First-principles data

Task: estimate the MACE-MPA-0 (machine-learned potential) result for the Nb-Co-Cu-Al compound NbCoCuAl (space group P4mm, no. 99) (remark: without LO-TO splitting).
Answer: highest optical phonon frequency at Γ 298 cm-1

Task: estimate the revPBE result for the Nb-V compound NbV (space group Pm3̄m, no. 221) (remark: without LO-TO splitting).
Answer: highest optical phonon frequency at Γ 231 cm-1

Task: estimate the DFT (PBEsol) result for rock-salt KBr (space group Fm-3m) (remark: without LO-TO splitting).
Answer: highest optical phonon frequency at Γ 113 cm-1
In experiments on KBr (Fm-3m), the highest zone-centre phonon is 115 cm⁻¹ (film, far-infrared transmission).

Q: What does SevenNet-0 (machine-learned potential) give for rock-salt HfN (space group Fm-3m) (+3% biaxial strain in the (001) plane, other dimensions held) (remark: without LO-TO splitting)?
A: The highest optical phonon frequency at Γ is 339 cm-1.

Q: What does AM05 give for the Ag-Sn compound AgSn₃ (space group P3̄m1, no. 164) (remark: without LO-TO splitting)?
A: The highest optical phonon frequency at Γ is 134 cm-1.

Q: What does DFT (PBEsol) give for the scandium yttrium nitride ScYN₂ (space group R3m, no. 160) (remark: without LO-TO splitting)?
A: The highest optical phonon frequency at Γ is 594 cm-1.

Task: estimate the MEAM (force field) result for rock-salt TiC (space group Fm-3m) (+1.12% shear strain between [110] and [001]) (remark: without LO-TO splitting).
Answer: highest optical phonon frequency at Γ 696 cm-1

Task: estimate the DFT (PBEsol) result for coloradoite (mercuric telluride) (remark: without LO-TO splitting).
Answer: highest optical phonon frequency at Γ 110 cm-1
In the lab, HgTe (zinc blende, F-43m) shows a highest zone-centre phonon of 116 cm⁻¹ (film, 1.5 K, resonant Raman scattering).

Task: estimate the DFT (PBEsol) result for the magnesium sulfide Mg₃S₂ (space group R32, no. 155) (remark: without LO-TO splitting).
Answer: highest optical phonon frequency at Γ 282 cm-1

Task: estimate the PET-OMAD-S (machine-learned potential) result for the Pt-Cu compound Pt₂Cu₃ (space group P3̄m1, no. 164) (remark: without LO-TO splitting).
Answer: highest optical phonon frequency at Γ 259 cm-1

Q: What does MACE-MPA-0 (machine-learned potential) give for CaGaSiH (space group P3m1) (-1.5% biaxial strain in the (0001) plane) (remark: without LO-TO splitting)?
A: The highest optical phonon frequency at Γ is 1167 cm-1.

Task: estimate the MACE-MPA-0 (machine-learned potential) result for the titanium niobium carbide TiNbC (space group R3m, no. 160) (remark: without LO-TO splitting).
Answer: highest optical phonon frequency at Γ 564 cm-1